Computed values

Compound & Space group & Case & Method & Remark & Result & expt. \\
\hline
melt-quenched amorphous InGaZnO$_{4}$ (quench rate 270 K/ps) & - & In atom (with a share of the trapped electrons; neighbours O at 2.08, 2.13 and 2.29 Å; nearest metal In at 3.08 Å; 1.74 Å from the defect) at an O vacancy (charge 0; the missing O was bonded to 2 In and 1 Ga; nearest metals In at 1.7 Å, In at 2.1 Å, Ga at 2.4 Å, Ga at 3.1 Å and Ga at 3.4 Å) & HSE06 on r2SCAN geometries & such values missed their lab check, which had only other elements; a learned potential made the glass; the structure isn't a minimum in HSE06 & nuclear quadrupole interaction constant C_Q(¹¹⁵In) 268 MHz; electric-field-gradient (EFG) asymmetry η 0.83 & - \\
ZrPd$_{2}$ & I4/mmm & r2SCAN-relaxed structure & DFT (PBEsol) & the lattice has imaginary phonons at 295 K in one or more functionals & average Fermi velocity 5.01 ×10⁵ m/s & - \\
amorphous In-Ga-Zn oxide (In:Ga:Zn = 3:1:2) & - & O atom (bonded to 1 In, 2 Ga and 1 Zn; 3.15 Å from the defect) at an O vacancy (charge 0; the missing O was bonded to 2 In and 1 Ga; nearest metals In at 1.7 Å, In at 2.3 Å, Ga at 2.4 Å, Ga at 3.1 Å and Zn at 3.5 Å) & LAK on r2SCAN geometries & such values missed their lab check; a learned potential made the glass; it may ionize in a larger cell & ¹⁷O NMR quadrupolar coupling parameter C_Q -2.37 MHz & - \\
adsorbate-free Mo (110) facet & - & O atom (bonded to C, and to 2 Mo of the surface; one of 2 alike) of intact adsorbed tricarbonyl(2,3-dimethylbutadiene)ruthenium, coverage 0.89 × 10¹⁴ cm⁻² & r2SCAN ΔSCF on r2SCAN+rVV10 geometries & not checked against measurements; at best metastable, as a reacted form is lower & O 1s binding energy shift vs. C-bonded O in gaseous Ru(dmbd)(CO)$_{3}$ after adding the work function of the surface without the adsorbate -3.19 eV; initial-state part of the O 1s shift (relative to O bonded to C in gaseous Ru(dmbd)(CO)3, after adding the adsorbate-free surface's work function) -0.13 eV; final-state (screening) part of the O 1s shift (relative to O bonded to C in gaseous Ru(dmbd)(CO)3, after adding the adsorbate-free surface's work function) -3.06 eV & - \\
amorphous In-Zn-O with In:Zn = 1:3 & - & O atom (neighbours Zn at 1.90 Å (which has 4 O), Zn at 2.04 Å (4 O), In at 2.14 Å (5 O), In at 2.19 Å (6 O)), defect-free quenched configuration #2, spectral broadening 1 eV, measured ZnO peak used as the energy calibration standard & r2SCAN with a full core hole & such values missed their lab check; a learned potential made the glass & O K-edge absorption threshold (taken at a cross-section of 0.25 Mb) 531.89 eV; O K-edge XAS centroid (528–548 eV) 538.57 eV; X-ray absorption peak energy E$_{p}$ (O K edge, 1st of 3 peaks) 534.1 eV; O K-edge photoabsorption peak location (no. 2 of 3) 538.4 eV; photon energy at the 3rd of 3 O K-edge absorption maxima 546.5 eV & - \\
hydroxylated m-HfO$_{2}$($\bar{1}$11) slab with 2.3 singly coordinated and 2.3 bridge-bonded OH groups per nm² of surface & - & surface O atom (bonded to 2 H and Hf; donating an H bond to O; 0.4 Å above the adsorbate-free surface's top heavy atom) beside intact adsorbed hexafluoroacetylacetone (enol), coverage 0.76 × 10¹⁴ cm⁻² & HSE06 ΔSCF on r2SCAN+rVV10 geometries & its lab check passed, but had no case like this; at best metastable, as a reacted form is lower; a bond of the surface opens & binding energy E$_{b}$ of the oxygen 1s level with respect to the vacuum level of the surface without adsorbates (calibrated to one measured line) 538.57 eV; O 1s CLS relative to the substrate component 3.37 eV & - \\
4H-silicon carbide & - & Ti$_\text{i}$ defect, 4H polytype, charge +2, spin 1, about C3v symmetry, nucleus: Si with 4 C at 1.78 to 2.05 Å and 1 Ti at 2.22 Å, 2.22 Å from the atom with the most spin, mean of 3 alike & HSE06 hybrid DFT & the isotropic part lacks core polarization & Si-29 contact hyperfine constant 2.87 MHz; ²⁹Si dipolar hyperfine coupling T (A∥ = a$_{iso}$ + 2T) -3.12 MHz & - \\
α-quartz silicon dioxide & P3$_{2}$21 & (B$_\text{Si}$ + V$_\text{O}$) complex, charge 0, spin 1/2, about C1 symmetry, nucleus: O with 1 B at 1.36 Å and 1 Si at 1.62 Å, 3.55 Å from the atom with the most spin & DD-PBE0 on HSE06 geometries & - & ¹⁷O isotropic hyperfine coupling constant -6.58 MHz; electron–nuclear dipolar coupling constant T for ¹⁷O (A∥ = A$_{iso}$ + 2T) -1.48 MHz; electric quadrupole interaction constant eQV_zz/h of O-17 -5.97 MHz; net spin within the atom's Voronoi cell 0.015 electrons & - \\
single phosphorus adatom on a bare InP(110) surface & - & - & DFT (PBEsol) & not checked against measurements & atomic adsorption energy with respect to the isolated atom (negative means binding) -2.642 eV & - \\
the reaction HCO* → CO* + H* on Al/Ni-terminated NiAl(110) & - & - & optB88-vdW//rev-vdW-DF2 & not checked against measurements & energy change of the surface reaction, each species adsorbed on its own -0.43 eV & - \\
amorphous indium gallium zinc oxide with an atomic ratio of In:Ga:Zn = 1:3:2 & - & O atom (bonded to 1 In, 1 Ga and 3 Zn; 3.98 Å from the defect) at interstitial H (charge -1; as H on metal; nearest metals In at 1.7 Å, Zn at 1.9 Å, Ga at 2.3 Å, Ga at 2.9 Å and In at 3.3 Å) & r2SCAN meta-GGA & not checked against measurements; a learned potential made the glass; usually not the lowest form at this charge; without the cell's charged background, about 0.2 eV higher per unit of positive charge; with the core hole its sign may differ & initial-state ΔBE(O 1s) vs. the O mean in the defect-free film -0.26 eV; initial-state oxygen 1s core-electron binding energy minus that of the same atom without the defect -0.14 eV & - \\
CH3C(CH2)CH3 adsorbed on Al-terminated γ-TiAl(110) & - & - & r2SCAN+rVV10//rev-vdW-DF2 & the same calculation in rev-vdW-DF2 missed its lab check on binding energies; the slab's lower magnetic state isn't used & ΔG$_{ads}$ (harmonic approximation, 200 °C, 10 Pa) 0.60 eV; ΔG$_{ads}$ (harmonic approximation, 300 °C, 10 Pa) 0.83 eV; ΔG$_{ads}$ (harmonic approximation, 400 °C, 10 Pa) 1.06 eV & - \\
the reaction cyclo[CH(O)CH2CH2CHCHCH2CH2CH]* → cod* + O* on Rh(111) & - & cod: 1,5-cyclooctadiene & optB88-vdW//rev-vdW-DF2 & not checked against measurements & energy change of the surface reaction, each species adsorbed on its own -0.53 eV & - \\
Ga$_{2}$O$_{3}$ in the amorphous state & - & O atom (bonded to 3 Ga; 3.11 Å from the defect) at an O vacancy holding two H (charge +2; as one H on metal and a hydroxyl; the missing O was bonded to 3 Ga; nearest metals Ga at 1.8 Å, Ga at 1.9 Å, Ga at 2.4 Å, Ga at 3.1 Å and Ga at 3.5 Å) & r2SCAN meta-GGA & such values missed their lab check; a learned potential made the glass & ¹⁷O NMR quadrupolar coupling parameter C_Q 6.34 MHz; electric-field-gradient (EFG) asymmetry η 0.01 & - \\
diamond-structure Ge (Fd-3m) in which As replaces 1.56% of the atoms (N_As = 6.8×10²⁰ cm⁻³) & - & periodically repeated neutral dopants, lattice constants fixed at the undoped r2SCAN values, no SOC, L-point conduction band edge & LAK on r2SCAN geometries & not checked against measurements & doped-to-undoped band velocity ratio at the Fermi surface, corrected for supercell band folding 0.95; retained spectral weight (unfolded band, Fermi surface) 84 %; site-projected band weight on As (Fermi surface) 6.9 %; replaced-atom character of the undoped band at the Fermi surface 1.6 % & - \\
a-Al$_{2}$O$_{3}$ slab with 7.2 surface OH per nm² & - & reaction O-H* + AlMe2(OiPr) → O-AlMe(OiPr)* + CH4 (AlMe2(OiPr) = isopropoxodimethylaluminium) at a full inhibitor layer of acetylacetone (enol) (bound by Hacac + OH* → C5H7O2* + H2O; 3.6 per nm²), less one molecule per cell,, A = 1.11 nm² per cell & r2SCAN+rVV10 & not checked against measurements; one patch of a glass that a learned potential made; the slab has a lower form & E$_{TS}$ relative to the separated reactants -0.50 eV; E$_{TS}$ − E$_{IS}$, with the adsorbed state as initial state (IS) 0.98 eV; increase in TS energy caused by the inhibitor, relative to the uninhibited surface, each at its best site 1.40 eV; E(adsorbed products) − E(separated reactants) -1.60 eV; reaction energy from the separated reactants to the separated products -1.54 eV & - \\
interstitial H in amorphous In-Zn oxide (In:Zn = 1:5) & - & 150-atom sample no. 1 & HISS + transition-state theory with r2SCAN prefactors & a learned potential made the glass; the activation energy is too high, to judge by measurements & activation energy of the defect's diffusivity at charge +1, 100 to 400 °C 1.41 eV; log D$_{0}$ (base 10, D$_{0}$ in cm²/s) from the Arrhenius relation D = D$_{0}$ exp(-E$_{a}$/kT), q = +1, 100 to 400 °C -0.8 & - \\
the reaction Ti(HBr)NBr* → TiNBr* + HBr* on N/Ti-terminated TiN(100) & - & - & harmonic transition-state theory on RPBE//rev-vdW-DF2 & freeing the products takes more than this barrier; the barrier may be far too high, as the path may not begin at the reactant's lowest pose; only an estimate, as no saddle converged; a reactant or product has no intact minimum & log10 of the rate constant of the forward reaction in s⁻¹ at 200 °C 9.8; log10 of the rate constant of the forward reaction in s⁻¹ at 300 °C 10.2; log10 of the rate constant of the forward reaction in s⁻¹ at 400 °C 10.6 & - \\
zinc-blende GeSi & F$\bar{4}$3m & Cu$_\text{i}$ defect, ordered structure, +1 charge state, defect concentration 1×10²⁰ cm⁻³, electron-phonon scattering neglected & PBEsol (partly with r2SCAN force constants) + T-matrix and Boltzmann transport & the same calculation in r2SCAN missed its lab check on dopants that give free carriers; the real, disordered material conducts heat much less well & lattice thermal conductivity κ$_{L}$ at 200 K 60.2 W/mK; lattice thermal conductivity κ$_{L}$ at 400 K 34.4 W/mK; lattice thermal conductivity κ$_{L}$ at 600 K 25.1 W/mK & - \\
Pt2Si & I4/mmm & (001) surface, outer planes as cut: Pt2/Si/Pt2/Si at depths of 0.0/1.5/3.0/4.5 Å, axes: 4.0 × 4.0 × 6.0 Å & rev-vdW-DF2 & not checked against measurements & work function φ 5.78 eV & Pt2Si (I4/mmm): work function 5.17 eV (photoemission in ultrahigh vacuum) \\
isolated Na atom on defective free-standing ML 1T-PtS$_{2}$ (one V_S, upper S sublayer) & - & - & RPBE on r2SCAN+rVV10 geometries & not checked against measurements & through-layer migration barrier for an atom landing on the upper face, relative to its landing site 3.21 eV; crossing barrier from the lower face to the upper face, with the landed adatom as initial state 3.09 eV & - \\
H-terminated Si(110) (one H per surface Si atom) & - & etch step (*Si)(*SiH)2SiH + HCl(g) → (*Si)(*SiH)SiHCl + *SiH2 (HCl breaking the Si-Si chain bond), simulation cell of 1.25 nm² & transition-state theory on HSE06-D3(BJ)//r2SCAN+rVV10 with a ωB97M-V cluster correction & r2SCAN+rVV10 missed its lab check on barriers & log₁₀ of the barrier-crossing rate (s⁻¹ per free site) from the gas phase at 25 °C and 1 Torr -28.0; log₁₀ of the barrier-crossing rate (s⁻¹ per free site) from the gas phase at 250 °C and 1 Torr -14.5; log₁₀ of the barrier-crossing rate (s⁻¹ per free site) from the gas phase at 600 °C and 1 Torr -7.2; log10 of the rate constant in s⁻¹ for passage from the adsorbed state through the TS at 25 °C -21.1 & - \\
reaction SiF(OSiH$_{3}$)$_{3}$ + H$_{2}$O$_{2}$ → SiF(OOH)(OSiH$_{3}$)$_{2}$ + SiH$_{3}$(OH) in aqueous solution & - & 1 M undissociated species in pure water, implicit solvent only & DLPNO-CCSD(T)/CBS//B3LYP-D4 plus ωB97M-V/SMD solvation & checked against only a few measurements & Gibbs free energy of reaction at 25 °C 36.0 kJ/mol & - \\
removal of NH$_{2}$ from gaseous GaCl$_{2}$(NH$_{2}$) to leave GaCl$_{2}$ & - & - & PBE0-D3(BJ)//ωB97X-D3(BJ) & not checked against measurements & bond dissociation energy D_0 3.54 eV & - \\
Ru & P63/mmc & free-standing 0.8 nm diameter [0001] nanowire, 16 atoms per repeat & RPBE on rescaled r2SCAN geometries & - & maximum magnetic moment per atomic site 1.08 Bohr magnetons; minimum local magnetic moment (negative if antiparallel to the largest) -1.08 Bohr magnetons; summed site magnetic moments Σm_i per 16-atom cell 0.00 Bohr magnetons & - \\
second transition state in the aqueous cleavage of the Si-C bond of Si(OH)3-CH2NH2 (a cluster model of a low-k film, as made or after a plasma) by HF2⁻ & - & 3 further explicit waters, etchant at 1 mol/L, associative path; at this point: Si-C breaks and H transfer & B3LYP-D4/C-PCM & - & internuclear distance of the scissile Si–C bond to the leaving group 2.754 Å; modulus of the imaginary frequency ω$_{i}$ 332 cm⁻¹ & - \\
one vanadium atom on an unsupported InSe monolayer with one selenium vacancy on the upper side & - & - & r2SCAN+rVV10 & not checked against measurements; leaving the opening costs more & penetration barrier through the sheet from the most stable site 1.68 eV & - \\
interstitial H near the Si$_{4}$O$_{5}$N$_{2}$/Si(001) interface & - & Δz = 5.5 Å into Si from interface 1, 2 Si bonded in the +1 state, 1 Si in the -1 state & HSE06 hybrid DFT & one site in one model; shallow levels aren't counted; its depth differs with its charge & charge state of lowest formation energy with E$_{F}$ at the silicon valence band edge 1 e; stable charge state at the Si CBM -1 e & - \\
the gas-phase ion-pair formation e⁻ + BMe(NMe2)2 → BMe(NMe2)⁺ + NMe2⁻ + e⁻ & - & - & r2SCAN-D4//ωB97X-D3(BJ) & not checked against measurements & thermodynamic energy threshold E$_{thr}$ at 0 K 9.64 eV & - \\
gas-phase ion-pair formation e⁻ + MoEtCl → MoEt⁺ (rearranged) + Cl⁻ + e⁻ & - & - & r2SCAN-D4//ωB97X-D3(BJ) & not checked against measurements & thermodynamic energy threshold E$_{thr}$ at 0 K 7.60 eV & - \\
the 180° domain wall on (010) in polar orthorhombic (Pca21) ZrO2 & - & with the tetragonal pattern reversed and the polar layers in register, which is locally Pbca, strained across the polar axis by 0% along a and -1.5% along b & r2SCAN+rVV10 & - & average bond length of Zr in the domain interior 2.154 Å; mean Zr bond length at the domain wall 2.152 Å; average bond distance around Zr in the transition state of domain-wall migration 2.142 Å & - \\
clean Cu(111) versus β-Si$_{3}$N$_{4}$(0001) with surface densities of 6.0 nm⁻² OH and 6.0 nm⁻² NH & - & initial uptake of HfCl4 after the inhibitor bis(dimethylamino)dimethylsilane (100 Pa; a full layer wherever it stays), gas-phase precursor at a pressure of 10 Pa & transition-state theory on rev-vdW-DF2//r2SCAN+rVV10 (no better than guessing on published processes) & this method missed its lab check on sticking probabilities; first steps on ideal surfaces, not a film's selectivity; the limits are for a further step that takes 1 s or no time; the slab has a lower form; this approach missed its lab check on selectivity; uptake on hydroxylated Si3N4 may be too low & lower-bound log₁₀ uptake-rate ratio, Cu(111)/hydroxylated Si$_{3}$N$_{4}$, at 150 °C -8.8; lower-bound log₁₀ uptake-rate ratio, Cu(111)/hydroxylated Si$_{3}$N$_{4}$, at 250 °C -1.8; lower-bound log₁₀ uptake-rate ratio, Cu(111)/hydroxylated Si$_{3}$N$_{4}$, at 350 °C -3.3; upper limit of log10 of the uptake rate on Cu(111) over that on hydroxylated Si$_{3}$N$_{4}$ at 150 °C 9.2; upper limit of log10 of the uptake rate on Cu(111) over that on hydroxylated Si$_{3}$N$_{4}$ at 250 °C 8.4; upper limit of log10 of the uptake rate on Cu(111) over that on hydroxylated Si$_{3}$N$_{4}$ at 350 °C 7.7 & - \\